[GGA-PBEsol] B33 ZrNi: heat of formation = -0.49 eV/atom; vs observed: formation enthalpy -101 kJ/mol (298 K, direct synthesis calorimetry)
[GGA-PBE] TaVN₂ (space group P-6) (remark: doubtful: it includes the strain energy of another functional's geometry): heat of formation = -1.11 eV/atom
[SevenNet-0 (machine-learned potential)] SiGe₃O₈ (space group P-4m2): heat of formation = -1.86 eV/atom
[PET-MAD-S 1.6+D3(BJ) (machine-learned potential)] Bi₄Sb₂Te₉ (space group C2/m), 2D sheet, number of layers: 1: heat of formation = -0.18 eV/atom
[DFT-LDA] Cd₂HgSeTe₂ (space group P3m1) (remark: doubtful: it includes the strain energy of another functional's geometry): heat of formation = -0.32 eV/atom
[DFT-LDA] SnSi₂Ge₃ (space group P3m1) (remark: doubtful: it includes the strain energy of another functional's geometry): heat of formation = 0.11 eV/atom
[LAK] CdTiCl6 (space group C2) (remark: doubtful: it includes the strain energy of another functional's geometry): heat of formation = -1.72 eV/atom
[SevenNet-l3i5 (machine-learned potential)] La₂OSe₂ (space group Pnma): heat of formation = -2.58 eV/atom
[r²SCAN] Nb₂Cd₃Sb₂P₂ (space group Cmm2): heat of formation = 0.03 eV/atom
[GGA-PBEsol] LuCuNI (space group P3m1): heat of formation = -0.85 eV/atom
[DFT-LDA] Ba₄Zn₃CdO₄Se₄ (space group Pm) (remark: doubtful: it includes the strain energy of another functional's geometry): heat of formation = -1.72 eV/atom
[GGA-PBEsol] Pb4Ga2NbVO12 (space group I4/mmm): heat of formation = -1.83 eV/atom